Simulation summary

HSE06 hybrid DFT predicts that HfNaRbS₃ in C2/c, No. 15 has a theoretical Eg of 3.11 eV.
HSE06 hybrid DFT predicts that Tl4HoEr3S8 in R-3m (remark: 4f levels left out) has a theoretical Eg of 1.91 eV.
HSE06 hybrid DFT gives K6EuBr8 in Fm-3m a theoretical Eg of 3.20 eV.
HSE06 hybrid DFT predicts that Ag2MgSnS4 in I-4 has a theoretical Eg of 1.93 eV.
Experimentally, Zn2PN3 (Cmc21) has a band gap of 3.8 eV (powder, 295 K, diffuse reflectance). GW (G₀W₀@r2SCAN) gives wurtzite-derived Zn₂PN₃ a theoretical Eg of 4.42 eV.
r2SCAN+rVV10 gives C₉H₈N₂O in P1̄, No. 2 a theoretical Eg of 2.61 eV.
r2SCAN meta-GGA gives YAl₂CmO₆ in Imm2, No. 44 a theoretical Eg of 3.75 eV.
r2SCAN+rVV10 gives Rb3KAg2As2 in Pm a theoretical Eg of 1.45 eV.
r2SCAN meta-GGA gives PaTl₂Rb₃O₆ in P3̄m1, No. 164 a theoretical Eg of 0.00 eV.
HSE06 hybrid DFT predicts that P₄O₇S in P1̄, No. 2 has a theoretical Eg of 5.16 eV.
HSE06 hybrid DFT gives K2MgB4N4H20 in I41/a a theoretical Eg of 6.33 eV.
r2SCAN meta-GGA predicts that MgTaN2 in P4/mmm has a theoretical Eg of 0.00 eV.
HSE06 hybrid DFT predicts that K2PbRh2O6 in C2/m has a theoretical Eg of 2.37 eV.
GW (G₀W₀@r2SCAN) predicts that Be2SnSiAs4 in I-4 has a theoretical Eg of 1.54 eV.
HSE06 hybrid DFT predicts that UPdTlSe₃ in Cmcm, No. 63 has a theoretical Eg of 0.57 eV.
r2SCAN meta-GGA predicts that In₅Ni₂Ti₄ in P2/m, No. 10 has a theoretical Eg of 0.00 eV.
r2SCAN+rVV10 predicts that C₈H₈N₂O₄S₂ in P2₁/c, No. 14 has a theoretical Eg of 3.04 eV.
r2SCAN meta-GGA predicts that GaK₃H₆ in Cmc2₁, No. 36 has a theoretical Eg of 3.84 eV.
Experiment gives Cu2S (chalcocite, orthorhombic) a band gap of 1.2 eV (direct). HSE06 hybrid DFT gives Cu₂S (copper(I) sulfide) in R3̄m, No. 166 a theoretical Eg of 1.93 eV.
HSE06 hybrid DFT gives NpN₂ in Fm3̄m, No. 225 a theoretical Eg of 0.00 eV.
r2SCAN+U gives RhCu₂K₃F₉ in C2/m, No. 12 a theoretical Eg of 0.00 eV.
HSE06 hybrid DFT gives Sr3FeGe2O9 in P-3m1 a theoretical Eg of 0.00 eV.
r2SCAN meta-GGA gives Zr₃O in R32, No. 155 a theoretical Eg of 0.00 eV.
HSE06 hybrid DFT predicts that YRaLiO₃ in Cmcm, No. 63 has a theoretical Eg of 4.60 eV.
HSE06 hybrid DFT predicts that Na₃PO₃Se in R3c, No. 161 has a theoretical Eg of 4.93 eV.
HSE06 hybrid DFT predicts that C₂₃H₁₈Ag₂N₁₂ in P1, No. 1 has a theoretical Eg of 3.57 eV.
r2SCAN+rVV10 predicts that ErCaCsBr₆ in P312, No. 149 (remark: 4f levels left out) has a theoretical Eg of 5.28 eV.
r2SCAN meta-GGA predicts that PdCa₂Si₂ in C2/m, No. 12 has a theoretical Eg of 0.00 eV.
r2SCAN meta-GGA predicts that SnInHf₄N₂ in P6̄m2, No. 187 has a theoretical Eg of 0.00 eV.
HSE06 hybrid DFT gives α-lanthanum metaborate a theoretical Eg of 7.40 eV.
r2SCAN meta-GGA gives Al₁₂PdCa₁₆ in Cm, No. 8 a theoretical Eg of 0.00 eV.
r2SCAN+rVV10 gives ThRa₃S₇ in Imm2, No. 44 a theoretical Eg of 2.09 eV.